crystal & symmetry & method & remark & result & lab value \\
\hline
CB4Cl6O & R3m & DFT (LDA) & - & volume 19.3 Å³/atom & volume 22.69 Å³/atom (292 K, diffraction) \\
Mo & Im-3m & HISS & - & density of states within about 0.4 eV of the Fermi level 0.418 states/eV per atom & - \\
Ca3SiO5 & P-43m, no. 215 & BEEF-vdW & - & formation energy -3.05 eV/atom & Ca3SiO5 (phase not stated): formation enthalpy -2929.2 kJ/mol (single crystal, 298 K) \\
Sr2Ca4GeO8 & I4/mmm, no. 139 & SevenNet-0+D3(BJ) (machine-learned potential) & - & bulk modulus 102 GPa & - \\
ZrSb2O6F2 & P-3m1, no. 164 & rVV10 & - & elastic constant C13 29.86 GPa; elastic constant C33 21.46 GPa; elastic constant C44 22.54 GPa; Poisson's ratio (Hill average) 0.294 & - \\
ordered TiS0.5Se0.5Te & P3m1, no. 156 & vdW-DF-C09 & - & computed band gap 0.00 eV & - \\
TaW2Cr & Imm2, no. 44 & DFT-HSE06 & - & density of states within about 0.2 eV of the Fermi level 0.317 states/eV per atom; mean Fermi velocity 7.659 10⁵ m/s & - \\
CuAl2-type In2Cu & - & DFT-PBEsol & without LO-TO splitting & highest zone-center phonon 172 cm-1 & - \\
Y5SbP4 & Immm & SevenNet-l3i5 (machine-learned potential) & without LO-TO splitting & highest zone-center phonon 264 cm-1 & - \\
MgScAu2 & P6_3/mmc, no. 194 & DFT-PBEsol & - & density of states within about 0.2 eV of the Fermi level 0.651 states/eV per atom; shear modulus (Hill average) 37.25 GPa; Young's modulus (Hill average) 100.1 GPa; elastic constant C11 163.6 GPa; elastic constant C12 74.58 GPa; elastic constant C13 69.05 GPa & - \\
ordered RbAuSe0.5S0.5 & Amm2, no. 38 & PET-OMAD-S (machine-learned potential) & - & energy of mixing from RbAuS and RbAuSe in the Cmcm structure 1.860 meV/atom & - \\
ordered TaSi0.5Ge0.5 & Cmmm, no. 65 & r2SCAN-L & - & formation energy -0.07 eV/atom & - \\